Simulation summary

Within r2SCAN+rVV10, BaZnF$_{4}$ (#36) is found to have a mean atomic volume of 14.5 Å3/atom. As measured, it has a volume of 14.79 Å³/atom (10 K, diffraction). Tl$_{4}$WO$_{5}$ (#9) was studied in DFT (r2SCAN), where its mean atomic volume equals 24.3 Å3/atom. Ni$_{3}$Bi$_{2}$Te$_{2}$ (#167) was studied in DFT (r2SCAN), where its mean atomic volume equals 20.9 Å3/atom. CaCu$_{5}$ (#191) was studied in DFT (r2SCAN), where its mean atomic volume equals 14.7 Å3/atom.